{"formula": "Li2TaSbO6", "sg": "R-3", "xc": "PET-OMat-S (machine-learned potential)", "bulk modulus [GPa]": 144}
{"formula": "InGaPAs", "sg": "P3m1", "case": "biaxially strained by +1.2% in the (0001) plane", "xc": "LDA", "energy relative to the unstrained cell [meV/atom]": 3.108, "mean in-plane stress, positive in tension [GPa]": 1.741}
{"formula": "cubic rhenium trioxide", "sg": "Pm-3m", "xc": "WC", "remark": "without LO-TO splitting", "top optical phonon [cm⁻¹]": 738}
{"formula": "Ba5As3H", "sg": "P63/mcm", "xc": "LDA", "remark": "doubtful: it includes the strain energy of another functional's geometry", "energy of formation [eV per atom]": -1.20}
{"formula": "platinum disulfide", "sg": "P-3m1", "case": "+3% uniaxial strain parallel to [1-100]", "xc": "MACE-MPA-0+D3(BJ) (machine-learned potential)", "remark": "doubtful: it relaxed to a cell whose proportions differ from the given one's by over 8%", "volume [Å³ per atom]": 18.3, "expt.": "unstrained PtS2 (P-3m1): volume = 18.26 Å³/atom (diffraction)"}
{"formula": "NiPb3P4", "sg": "I-42m", "case": "under 4 GPa pressure", "xc": "LDA", "density of states within about 0.2 eV of the Fermi level [states/eV per atom]": 0.148}
{"formula": "CuIn", "sg": "P4/mmm", "case": "initially P4/mmm", "xc": "WC", "density of states within about 0.2 eV of the Fermi level [states/eV per atom]": 0.342, "mean Fermi velocity [10⁵ m/s]": 11.08}
{"formula": "NaVSeS", "sg": "P-6m2", "xc": "LDA", "energy of formation [eV per atom]": -1.07}
{"formula": "ordered Ge0.75Si0.25", "sg": "P-4m2", "xc": "SevenNet-0 (machine-learned potential)", "remark": "without LO-TO splitting", "top optical phonon [cm⁻¹]": 321}
{"formula": "ordered Sc0.25Ga0.75N", "sg": "Pm", "xc": "mBJ", "hole mass (harmonic mean over directions) [m_e]": 0.687}
{"formula": "Hf3NbSe8", "sg": "C2/m", "xc": "LDA", "mean distance from the Nb site to its 6 nearest neighbours [Å]": 2.558}
{"formula": "Ba2YInSe5", "sg": "Cmc21", "case": "biaxially strained by +0.5% in the (001) plane", "xc": "r2SCAN", "hole mass (harmonic mean over directions) [m_e]": 0.582, "energy relative to the unstrained cell [meV/atom]": 0.236, "mean in-plane stress, positive in tension [GPa]": 0.297}
{"formula": "YScInN3", "sg": "P3m1", "xc": "GW (G0W0 from LDA)", "theoretical band gap [eV]": 2.19}
{"formula": "ordered Sn0.125Si0.875C", "sg": "Pm", "xc": "PBEsol", "hole mass (harmonic mean over directions) [m_e]": 0.661, "shear modulus (Hill average) [GPa]": 163.6, "Young's modulus (Hill average) [GPa]": 388.9, "Poisson's ratio (Hill average)": 0.188, "Vickers hardness (empirical estimate) [GPa]": 24.71}
{"formula": "Hf2VRu", "sg": "P4/mmm", "xc": "PBEsol", "density [g/cm³]": 12.62, "mean distance to the nearest neighbour [Å]": 2.781, "lattice constant a [Å]": 3.185, "lattice constant c [Å]": 6.602, "mean distance from the Ru site to its 8 nearest neighbours [Å]": 2.770}
{"formula": "Ga3PAs2", "sg": "I-4m2", "xc": "r²SCAN+rVV10", "volume [Å³ per atom]": 21.7}